GFN1-xTB (tight binding) run on AlGa4InP6 (P3m1, No. 156) finished: atomic volume = 23 Å3/atom
MS-B86bl run on SnTaTi2 (Fm-3m, No. 225) finished: electronic density of states near the Fermi level (within about 0.2 eV) = 0.792 states/eV per atom, Fermi velocity averaged over the Fermi surface = 3.155 10⁵ m/s
r²SCAN run on InLiHf2 (P4/mmm, No. 123) finished: electronic density of states near the Fermi level (within about 0.2 eV) = 0.432 states/eV per atom, Fermi velocity averaged over the Fermi surface = 3.558 10⁵ m/s, intraband plasma frequency ωp (isotropic average) = 3.010 eV, basal-plane Drude plasma energy ħω_p = 3.041 eV, bare c-axis plasma frequency ωp,c = 2.949 eV, directionally averaged resistivity–mean free path product = 23.65 10⁻¹⁶ Ω m²
GGA-PBEsol run on Al3Li4 (Immm, No. 71) (remark: without LO-TO splitting) finished: highest phonon wavenumber at q = 0 (without LO–TO splitting) = 393 cm^-1
r²SCAN run on Ba2C3 (Pnnm, No. 58) finished: calculated VBM–CBM gap = 1.0 eV
GGA-PBEsol run on SrP (P-6m2, No. 187) finished: formation enthalpy = -1.0 eV per atom
SCAN run on ScYSi (P4/nmm, No. 129) finished: atomic volume = 23 Å3/atom
PET-MAD-S 1.6 (machine-learned potential) run on GeSi6C (P3m1), +1.5% biaxial strain in the (0001) plane, other dimensions held finished: energy relative to the unstrained structure = 5.601 meV per atom, half-trace of the in-plane stress tensor (compression negative) = 3.239 GPa
r²SCAN run on beta-cristobalite silica (I-42d, No. 122), +1.5% (100) biaxial strain (remark: doubtful) finished: lattice strain perpendicular to the (100) planes = 0.491 %
vdW-DF-cx run on ordered Ta0.625Nb0.375 (P4/mmm, No. 123) finished: electronic density of states near the Fermi level (within about 0.2 eV) = 1.387 states/eV per atom
PET-OMat-S (machine-learned potential) run on ZnCdCs2P2 (P-6m2, No. 187) (remark: without LO-TO splitting) finished: highest phonon wavenumber at q = 0 (without LO–TO splitting) = 294 cm^-1
PBEsol+DMFT run on Fe2MgSiP (I4mm, No. 107) finished: calculated VBM–CBM gap = 0.0 eV
PBEsol+DMFT run on TaNb2MoP4 (P3m1) finished: long-time d-shell moment in the paramagnet (maximum over sites) = 0.083 μ_B, largest instantaneous d-shell magnetic moment = 1.738 μ_B, quasiparticle mass renormalisation = 1.074
SevenNet-0 (machine-learned potential) run on AgZr2Lu2 (I4/mmm, No. 139), in the Sc2Zr2Ag lattice finished: lowest ω_opt(Γ) (< 0 if imaginary) = 56.47 cm^-1
PBEsol+DMFT run on In3Mo2Sb (Fmm2, No. 42) finished: long-time d-shell moment in the paramagnet (maximum over sites) = 0.163 μ_B, largest instantaneous d-shell magnetic moment = 1.778 μ_B, quasiparticle mass renormalisation = 1.152
GGA-PBEsol run on Ga7Ag (Fm-3m, No. 225) finished: lattice parameter a = 8.227 Å, density = 7.109 g/cm^3, average nearest-neighbor distance = 2.909 Å
GGA-PBEsol run on Zn3PtY3Si2 (P-62m, No. 189) finished: atomic volume = 19 Å3/atom
LDA run on CdZnIn4O8 (F-43m) finished: atomic volume = 13 Å3/atom
PET-OMat-S (machine-learned potential) run on InCuAu2 (I4/mmm, No. 139) finished: atomic volume = 17 Å3/atom
MACE-MPA-0 (machine-learned potential) run on ZnBaGe (P6_3/mmc, No. 194) finished: lowest ω_opt(Γ) (< 0 if imaginary) = 59.14 cm^-1
rMGGAC run on ZnCdCa2Se4 (Amm2, No. 38) finished: hole conductivity effective mass (directional harmonic mean) = 1.617 m₀
rSCAN run on TlKS (P3m1, No. 156) finished: electron effective mass = 0.30 m₀
HSE12 run on AgTeO (P1, No. 1) finished: calculated lowest direct band-gap energy E_dir = 2.313 eV
r²SCAN run on antimony pentoxide (Fdd2, No. 43), -2% (001) biaxial strain (remark: without LO-TO splitting) finished: highest phonon wavenumber at q = 0 (without LO–TO splitting) = 902 cm^-1
HSE06 run on defect stannite zinc indium selenide (I-42m, No. 121) finished: calculated lowest direct band-gap energy E_dir = 1.802 eV; vs experiment: ZnIn2Se4 (I-42m): band gap 1.82 eV (film, 293 K, optical absorption)
PET-OMat-S+D3(BJ) (machine-learned potential) run on AlGa3As3Sb (R3m, No. 160), +1.2% shear, axes [0001] and [1-100] finished: energy relative to the unstrained structure = 0.344 meV per atom, shear stress = 0.380 GPa
r²SCAN run on AgK2F5 (P4/mmm, No. 123) finished: formation enthalpy = -2.1 eV per atom
GGA-PBEsol run on Ru2Ti2C3 (C2/m, No. 12) finished: electronic density of states near the Fermi level (within about 0.2 eV) = 0.627 states/eV per atom, polycrystalline shear modulus in the Voigt-Reuss-Hill approximation = 99.77 GPa, VRH-averaged elastic modulus E = 258.3 GPa, Poisson's ratio (Voigt–Reuss–Hill average) = 0.294, polycrystalline longitudinal sound velocity = 6.917 km/s, polycrystalline transverse sound velocity = 3.733 km/s
GGA-PBEsol run on Al2GaSbP2 (Cm, No. 8) finished: compression modulus = 73 GPa
HSE06 run on LuLa3S4TeSe (P1, No. 1) finished: formation enthalpy = -2.2 eV per atom
PET-OMAD-S (machine-learned potential) run on ZrHf3N (Pm-3m, No. 221) finished: polycrystalline shear modulus in the Voigt-Reuss-Hill approximation = 58.17 GPa, VRH-averaged elastic modulus E = 152.8 GPa, single-crystal elastic constant C11 = 186.0 GPa, single-crystal elastic constant C12 = 111.0 GPa, single-crystal elastic constant C44 = 78.11 GPa, Poisson's ratio (Voigt–Reuss–Hill average) = 0.313
HSE06 run on Ni3RuSi8 (Pm-3m, No. 221) (remark: doubtful: it includes the strain energy of another functional's geometry) finished: formation enthalpy = -0.4 eV per atom